Calculated properties

Cd2BeS2Se [P3m1] was studied in PBE+D3(BJ), where its formation energy from the elements equals -0.6 eV/atom.
In the lab, LaOCl (P4/nmm) shows a formation enthalpy of -1005 kJ/mol (powder, 298 K, LaCl3 hydrolysis equilibrium with La solution calorimetry). tetragonal LaOCl [P4/nmm, No. 129] was studied in PBEsol, where its formation energy from the elements equals -3.3 eV/atom.
trigonal Sn4C3Ge [P3m1, No. 156] was studied in rev-vdW-DF2, where its formation energy from the elements equals 0.8 eV/atom.
rhombohedral Y3LuO6 [R3, No. 146] was studied in PBEsol (remark: doubtful: it includes the strain energy of another functional's geometry), where its formation energy from the elements equals -3.6 eV/atom.
Within PBE, orthorhombic Mn2HfSi2 [Pbcm, No. 57] is found to have a formation energy from the elements of -0.6 eV/atom.
Within PBEsol, monoclinic HfSi3O8 [C2, No. 5] is found to have a formation energy from the elements of -3.0 eV/atom.
Measurements on InS (Pnnm) find a formation enthalpy of -140.6 kJ/mol (298 K). cubic InS [Fm-3m, No. 225] was studied in SevenNet-l3i5 (machine-learned potential), where its formation energy from the elements equals -0.4 eV/atom.
monoclinic ordered ScGa0.5Al0.5O3 [Cm, No. 8] was studied in PBEsol, where its formation energy from the elements equals -3.0 eV/atom.
Within PBEsol, Cu2In2S3Se [C2] is found to have a formation energy from the elements of -0.5 eV/atom.
monoclinic ordered CdSiS1.5Te1.5 [C2/m, No. 12] was studied in r2SCAN+rVV10 (remark: doubtful: it includes the strain energy of another functional's geometry), where its formation energy from the elements equals -0.3 eV/atom.
As measured, VC (Fm-3m) has a formation enthalpy of -105.1 kJ/mol (B1, 298 K). rock-salt VC was studied in r2SCAN, where its formation energy from the elements equals -0.6 eV/atom.
As measured, GeBi4Te7 (P-3m1) has a formation enthalpy of -191 kJ/mol. trigonal GeBi4Te7 [P-3m1, No. 164] was studied in rev-vdW-DF2, where its formation energy from the elements equals -0.2 eV/atom.
Within rev-vdW-DF2, hexagonal Ga3B3N4Sb2 [P-6m2, No. 187] is found to have a formation energy from the elements of 1.6 eV/atom.
As measured, MnS2 (hauerite, Pa-3) has a formation enthalpy of -223.8 kJ/mol (298 K). Within PBEsol, cubic MnS2 [Pa-3, No. 205] (remark: doubtful: it includes the strain energy of another functional's geometry) is found to have a formation energy from the elements of -0.6 eV/atom.
Within MACE-MPA-0 (machine-learned potential), monoclinic Nb3WPt4Si4 [Pm, No. 6] is found to have a formation energy from the elements of -0.7 eV/atom.
In experiments on MnAs (P63/mmc), the formation enthalpy is -59.9 kJ/mol (powder). Within r2SCAN, cubic MnAs [Fm-3m, No. 225] is found to have a formation energy from the elements of -0.4 eV/atom.